Calculated properties

Formula, Symmetry, measured, Method, Average volume per atom [Å^3/atom]
β-HgS, F-43m, volume = 25.05 Å³/atom (diffraction), AM05, 26
tetragonal B2CNi2Y, I4/mmm, -, PBE, 11
tetragonal As2ScTh, P4/mmm, -, PET-MAD-S 1.6 (machine-learned potential), 25
zinc-blende CdSe, -, CdSe (P63mc): volume = 28.05 Å³/atom (diffraction), r²SCAN+D3(BJ), 28
rock-salt ScSe, Fm-3m, volume = 20.09 Å³/atom (diffraction), PET-OMAD-S (machine-learned potential), 20
rhombohedral S3SeSn2, R-3m, -, PET-MAD-S 1.6 (machine-learned potential), 24
monoclinic AlGaP2, Cm, -, PBEsol, 20
tetragonal AlGaSb2, P-4m2, -, r²SCAN, 29
monoclinic MoS3Se3W2, Cm, -, PET-OMat-S+D3(BJ) (machine-learned potential), 19
rhombohedral PbSe2Sn, R-3m, -, SevenNet-l3i5 (machine-learned potential), 29
h-MgO, -, "MgO (Fm-3m): volume = 9.35 Å³/atom (300 K, diffraction)", PBE, 11
fluorite-type CoSi2, Fm-3m, volume = 12.87 Å³/atom (diffraction), PBEsol, 12
zinc-blende GeSi, -, -, rev-vdW-DF2, 22
Fe2CoPd, P4/mmm, -, PET-OMat-S (machine-learned potential), 13
hexagonal S2W, P63/mmc, volume = 17.68 Å³/atom (diffraction), LDA, 17
CaC2-type BaO2, -, volume = 16.52 Å³/atom (diffraction), r²SCAN+rVV10, 17
Si2GeC, P-4m2, -, MACE-MPA-0 (machine-learned potential), 15
tetragonal Ba2MoO8W, I-4, -, PET-OMAD-S (machine-learned potential), 16
rhombohedral Pd4S7Se, R3, -, PBE, 18
orthorhombic AlAs3Sc2, Immm, -, PBE, 20
cubic CaRuO3, Pm-3m, CaRuO3 (Pnma): volume = 11.29 Å³/atom (diffraction), r²SCAN, 12
rutile O2V, -, volume = 9.77 Å³/atom (diffraction), PET-MAD-S 1.6 (machine-learned potential), 10
tetragonal Cl2KTl, P4/mmm, -, PBEsol, 31
Ca4InBi, P4mm, -, r²SCAN, 34
orthorhombic B3V2, Cmcm, volume = 8.41 Å³/atom (diffraction), PET-OMat-S (machine-learned potential), 8
monoclinic HNaO, -, volume = 10.98 Å³/atom (diffraction), PBEsol, 10
monoclinic GePt2Si, P21/m, -, SevenNet-0 (machine-learned potential), 16
HfWN2O2, C2/m, -, PBEsol, 14
ScCu, R-3m, ScCu (Pm-3m): volume = 17.26 Å³/atom (diffraction), PET-MAD-S 1.6 (machine-learned potential), 17
ScAlO3 perovskite, Pnma, "volume = 9.30 Å³/atom (293 K, diffraction)", PBEsol, 9
CdHg5S6, P31m, -, Stillinger-Weber (force field), 25
trigonal Ce2O6Zr, P-3m1, -, PET-OMat-S (machine-learned potential), 13